Simulation summary

Formula, Space group, Method, Result, experiment
AlSiCN, P3m1, DFT-HSE06, theoretical smallest direct gap 2.78 eV, -
Gd2VO2Se2, R-3m, DFT-HSE06, theoretical smallest direct gap 2.86 eV; theoretical Eg (with SOC) 2.68 eV, -
Pb5Ta4O15, P-3m1, DFT-HSE06, theoretical smallest direct gap 4.08 eV; crystal density 10.21 g/cc; energy relative to competing phases 56 meV per atom, -
Sc2WO6, P21/c, DFT-HSE06, theoretical smallest direct gap 4.38 eV; theoretical Eg (with SOC) 4.38 eV, -
diantimony trioxide, P2_1/c, DFT-HSE06, theoretical smallest direct gap 3.88 eV; theoretical Eg (with SOC) 3.79 eV, "Sb2O3 (Pccn): optical gap 3.32 eV (taking the transition as direct, at an unstated temperature, by diffuse reflectance, on a powder); Sb2O3 (senarmontite, Fd-3m): band gap 4.2 eV"
magnesium sulphate, C2/m, r2SCAN+rVV10, theoretical smallest direct gap 6.47 eV, -
LiMg2(OH)2F3, P3m1, DFT-HSE06, theoretical smallest direct gap 5.92 eV, -
Ra2MgH2S2, Pnma, DFT-HSE06, theoretical smallest direct gap 3.69 eV; theoretical Eg (with SOC) 3.67 eV; crystal density 5.18 g/cc; energy relative to competing phases 59 meV per atom, -
KHTe2O6F2, P1, DFT-HSE06, theoretical smallest direct gap 4.63 eV; theoretical Eg (with SOC) 4.48 eV, -
BaPdSe2, Cmcm, DFT-HSE06, theoretical smallest direct gap 1.16 eV; theoretical Eg (with SOC) 1.11 eV, -
AgBe4SbO7, P6_3mc, DFT-HSE06, theoretical smallest direct gap 4.30 eV; theoretical Eg (with SOC) 4.18 eV, -
B20 RuGe, P213, r2SCANh, theoretical smallest direct gap 0.68 eV; theoretical Eg (with SOC) 0.51 eV; crystal density 10.21 g/cc; energy relative to competing phases -20 meV per atom, "band gap 0.15 eV (B20 cubic, ceramic, electrical resistivity)"
Mg4ThN4, I4/m, DFT-HSE06, theoretical smallest direct gap 2.16 eV; theoretical Eg (with SOC) 1.88 eV, -
PbTiSiO5, C2/c, DFT-HSE06, theoretical smallest direct gap 3.31 eV; theoretical Eg (with SOC) 3.22 eV; crystal density 6.08 g/cc; energy relative to competing phases 34 meV per atom, -
RbCuS4, C2/c, DFT-HSE06, theoretical smallest direct gap 2.28 eV; theoretical Eg (with SOC) 2.22 eV, -
Ba4Ni3O10, Cmce, DFT-HSE06, theoretical smallest direct gap 1.94 eV, -
Li2C2, Cmce, DFT-HSE06, theoretical smallest direct gap 4.90 eV, -
Bi4MgS7, P-3m1, r2SCAN+rVV10, theoretical smallest direct gap 1.10 eV, -
LiSrSb, Pnma, DFT-HSE06, theoretical smallest direct gap 1.21 eV; theoretical Eg (with SOC) 1.03 eV, -
Zn4Ga3Al5O16, P1, DFT-HSE06, theoretical smallest direct gap 4.11 eV; theoretical Eg (with SOC) 4.11 eV; crystal density 5.23 g/cc; energy relative to competing phases 27 meV per atom, -
K4AlSe3, C2/m, DFT-HSE06, theoretical smallest direct gap 2.65 eV; theoretical Eg (with SOC) 2.59 eV, -
CdInSbTe, Pmn2_1, DFT-HSE06, theoretical smallest direct gap 0.86 eV, -
KYMnO4, Pbcm, DFT-HSE06, theoretical smallest direct gap 1.64 eV, -
c-zirconium(IV) nitride, -, DFT-HSE06, theoretical smallest direct gap 1.56 eV, "band gap 1.6 eV (cubic Th3P4 type, direct; spectroscopy combined with theory, soft X-ray spectroscopy)"
Li2BaO2, P4/mbm, DFT-HSE06, theoretical smallest direct gap 3.92 eV; theoretical Eg (with SOC) 3.82 eV; crystal density 4.33 g/cc; energy relative to competing phases 105 meV per atom, -
ordered Sn0.5Ge1.5O3, R3, DFT-HSE06, theoretical smallest direct gap 4.28 eV; theoretical Eg (with SOC) 3.61 eV, -
ZnSn5(PO4)6, R3, DFT-HSE06, theoretical smallest direct gap 5.20 eV; theoretical Eg (with SOC) 5.11 eV, -
K2WMo2O10, P2_12_12_1, r2SCAN+U+rVV10, theoretical smallest direct gap 3.54 eV, -
LaBiIn2S6, Pmn2_1, DFT-HSE06, theoretical smallest direct gap 2.36 eV; theoretical Eg (with SOC) 2.04 eV, -
Ba5Sc2Ti2O11F2, I4/mmm, DFT-r2SCAN, theoretical smallest direct gap 2.28 eV, -
CaPb(BO3)2, R-3, DFT-HSE06, theoretical smallest direct gap 4.18 eV, -
CsTh2I5, Pbcm, DFT-HSE06, theoretical smallest direct gap 0.63 eV, -